{"formula": "lead iron tantalate (Pb₂FeTaO₆)", "sg": "P4/mmm, #123", "case": "(110) plane strained biaxially by -3.6%", "xc": "DFT (PBEsol)", "remark": "not the ground state", "density of electronic states g(E) within roughly 0.2 eV on either side of the Fermi level [states/eV per atom]": 0.329, "degree of spin polarisation around EF [%]": -60.77, "largest on-site spin moment [μ_B]": 2.381, "measured": "unstrained Pb2FeTaO6 (alloy, R3m): ordered moment 3.08 μB (for Fe, 10 K, neutron powder diffraction)"}
{"formula": "Nb3TiN3", "sg": "Immm", "xc": "DFT (PBEsol)", "formation energy [eV atom⁻¹]": -1.32}
{"formula": "ordered Al₀.₂₅Ga₀.₇₅N", "sg": "Amm2, #38", "case": "keeping the AlIn₃N₄ lattice", "xc": "DFT (PBEsol)", "calculated smallest valence-to-conduction band gap at the same k-point [eV]": 0.762, "measured": "Al0.25Ga0.75N (alloy, P63mc): band gap 3.95 eV (film, 106 nm, 300 K, spectroscopic ellipsometry)"}
{"formula": "LaY₄ intermetallic", "sg": "Cmmm, #65", "xc": "DFT (r2SCAN)", "formation energy [eV atom⁻¹]": 0.03}
{"formula": "CdCsFeH₆Rb", "sg": "P3m1, #156", "case": "keeping the CsRbMgFeH₆ lattice", "xc": "DFT (PBEsol)", "remark": "doubtful", "hole eff. mass (directional harmonic avg.) [mₑ]": 5.772}
{"formula": "CeZnGe (cerium zinc germanide)", "sg": "P6₃/mmc, #194", "xc": "optB86b-vdW", "calculated E_gap [eV]": 0.00}
{"formula": "Ag₂As₂BaMgO₈", "sg": "P-3, #147", "case": "keeping the BaMgAg₂V₂O₈ lattice", "xc": "DFT (r2SCAN)", "remark": "doubtful", "hole eff. mass (directional harmonic avg.) [mₑ]": 2.053}
{"formula": "TaCoRh₆ intermetallic", "sg": "P4/mmm, #123", "xc": "mBEEF", "density of electronic states g(E) within roughly 0.2 eV on either side of the Fermi level [states/eV per atom]": 0.854, "degree of spin polarisation around EF [%]": -26.89, "largest on-site spin moment [μ_B]": 2.273}